Simulation summary

Q: What does vdW-DF2 give for a Bi atom occupying a Pt lattice site (BiPt) (site 4 of 4) in a sheet of Pt4S3Se5 (x_Bi = 8.33%) (remark: doubtful)?
A: The electron affinity (EA) is 5.15 eV.

Q: What does HSE06 give for the (10-11) face of titanium (P6/mmm, hexagonal) (6.8 Å slab)?
A: The work function Φ is 4.10 eV.
In experiments on Ti (P63/mmc), the work function is 4.33 eV (approximate).

Q: What does PBEsol give for Ag2PdF4 (P21/c, monoclinic)?
A: The length of lattice vector a is 4.017 angstrom, the b is 8.703 angstrom, the c-axis lattice parameter is 5.654 angstrom, the theoretical density is 6.713 g/cm3, the average nearest-neighbour interatomic distance is 2.093 angstrom and the interaxial angle β in the conventional cell is 94.80 deg.

Task: estimate the LDA result for the (11-20) face of KCrOsO6 (P312, trigonal) (7.6 Å slab) (remark: not the ground state; doubtful: it includes the strain energy of another functional's geometry).
Answer: γ_surf 0.16 J m-2

Q: What does HSE06 give for Ti substituting for Fe in monoclinic FeAsO4 (P21/c) (1 in 8) (remark: not the ground state)?
A: The theoretical maximum bandgap in the neighbourhood of the Fermi energy is 2.498 eV, the theoretical energy of the lowest unoccupied state relative to the highest occupied state is 0.226 eV, the net spin magnetic moment per cell is 34 μB and the highest spin magnetic moment among all atomic sites is 4.096 μB.

Q: What does PBEsol give for the (110) surface of Fe4Rh5Zn (P4/mmm) (8.4 Å film)?
A: The γ_surf is 2.23 J m-2.

Task: estimate the optB86b-vdW result for the (100) surface of TiPdNiAu (I-4m2) (7.7 Å film).
Answer: density of electronic states g(E) within roughly 0.2 eV on either side of the Fermi level 0.934 states/eV per atom

Q: What does HSE06 give for the (11-20) face of BaAuZnIn (R3m, rhombohedral) (9.1 Å slab)?
A: The theoretical energy band gap is 0.00 eV.

Q: What does HSE06 give for In5Bi (R32, rhombohedral)?
A: The density of electronic states g(E) within roughly 0.2 eV on either side of the Fermi level is 0.404 states/eV per atom.

Task: estimate the r2SCAN result for a Pb atom occupying a Sb lattice site (PbSb) in Sr4SbTe3 (Pm-3m, cubic) (1 out of 4).
Answer: ΔE_sub 1.09 eV

Task: estimate the WC result for the (101) face of AuAlS2 (P42/m, tetragonal) (8.3 Å slab) (remark: doubtful: it includes the strain energy of another functional's geometry).
Answer: γ_surf 0.45 J m-2

Q: What does HSE06 give for Ag2In2SSe3 (C2, monoclinic)?
A: The theoretical maximum bandgap in the neighbourhood of the Fermi energy is 1.111 eV and the theoretical energy of the lowest unoccupied state relative to the highest occupied state is 1.111 eV.

Q: What does HSE06 give for the (010) face of ScNiGa2 (Cmcm, orthorhombic) (4.7 Å slab)?
A: The work function Φ is 3.75 eV.

Task: estimate the PET-OMat-S (machine-learned potential) result for LaNiRhSn2 (P4/nmm, tetragonal).
Answer: enthalpy of formation -0.68 eV per atom

Q: What does LDA give for the (10-10) face of FeAl6Si2 (P-62m, hexagonal) (17.3 Å slab)?
A: The work function Φ is 4.12 eV.

Task: estimate the r2SCAN result for SrCuP (P63/mmc, hexagonal).
Answer: length of lattice vector a 4.106 angstrom and c-axis lattice parameter 8.517 angstrom
In the lab, SrCuP (P63/mmc) shows a = 4.146, c = 8.376 Å (X-ray diffraction).

Task: estimate the r2SCAN result for an As atom occupying a Si lattice site (AsSi) (site 3 of 3) in PtPdSi (Pm, monoclinic) (1 out of 12).
Answer: ΔE_sub 1.46 eV

Task: estimate the r2SCAN result for the (10-10) surface of Ni6Zn2Ge (P-62m) (5.9 Å film).
Answer: work function Φ 4.84 eV

Q: What does HISS give for chalcopyrite silver aluminum diselenide?
A: The theoretical maximum bandgap in the neighbourhood of the Fermi energy is 2.777 eV and the theoretical energy of the lowest unoccupied state relative to the highest occupied state is 2.777 eV.
As measured, it has a band gap of 2.55 eV (chalcopyrite).

Task: estimate the HSE06 result for a neutral Pt vacancy (VPt) in HfFe4Pt (F-43m, cubic) (24-atom supercell, referenced to the pure elements) (remark: doubtful: it includes the strain energy of another functional's geometry).
Answer: defect formation enthalpy ΔH_f 4.29 eV

Task: estimate the r2SCAN result for a Se atom occupying a Cl lattice site (SeCl) (site 1 of 2) in CaHCl2 (P-1, triclinic) (1 out of 20) (remark: doubtful: the cell isn't fully relaxed).
Answer: net spin magnetic moment per cell 1 μB and highest spin magnetic moment among all atomic sites 0.713 μB

Q: What does PBEsol give for the (11-20) face of TiPdGe (P-6m2, hexagonal) (8.5 Å slab)?
A: The density of electronic states g(E) within roughly 0.2 eV on either side of the Fermi level is 0.843 states/eV per atom.

Task: estimate the r2SCAN result for a Ge atom occupying an In lattice site (GeIn) in RhCu2In (P4/mmm, tetragonal) (1 out of 8).
Answer: ΔE_sub 0.02 eV

Q: What does HSE06 give for Sc4AgZnGa2 (R-3m)?
A: The density of electronic states g(E) within roughly 0.4 eV on either side of the Fermi level is 0.492 states/eV per atom.

Q: What does PBEsol give for the (010) face of Fr2Na3Br5 (C2/m, monoclinic) (9.3 Å slab)?
A: The IP is 5.77 eV.

Task: estimate the optPBE-vdW result for a neutral B interstitial defect (B_i) in PdCu4 (C2/m, monoclinic) (simulation box of 30 atoms).
Answer: density of electronic states g(E) within roughly 0.4 eV on either side of the Fermi level 0.320 states/eV per atom

Task: estimate the r2SCAN result for YScN2 (C2/m, monoclinic).
Answer: length of lattice vector a 10.50 angstrom, b 4.732 angstrom and c-axis lattice parameter 9.389 angstrom

Q: What does r²SCAN+SOC give for a Pb atom occupying a Ti lattice site (PbTi) in L12 titanium trialuminide (Pm-3m, cubic) (x_Pb = 25%)?
A: The density of electronic states g(E) within roughly 0.4 eV on either side of the Fermi level is 0.446 states/eV per atom.

Task: estimate the vdW-DF-cx result for a neutral Nb vacancy (VNb) in NiNb2S6 (C2/m, monoclinic) (simulation box of 27 atoms).
Answer: density of electronic states g(E) within roughly 0.4 eV on either side of the Fermi level 0.319 states/eV per atom

Q: What does PBEsol give for LiLaSn2 (Cmcm)?
A: The mean atomic volume is 24.3 Å³/atom.

Task: estimate the HSE06 result for a neutral Mg-on-Zn antisite defect (MgZn) (site 3 of 3) in MgZn5O6 (C2/m, monoclinic) (simulation box of 36 atoms).
Answer: mean outward displacement of first-shell atoms from the defect site -0.022 angstrom and greatest distance moved by any host atom 0.027 angstrom

Q: What does PBEsol+DMFT give for FeSi-type ruthenium monosilicide (P213, cubic)?
A: The largest screened d-shell local moment in the paramagnetic phase is 0.071 μB and the largest instantaneous d-shell magnetic moment is 1.423 μB.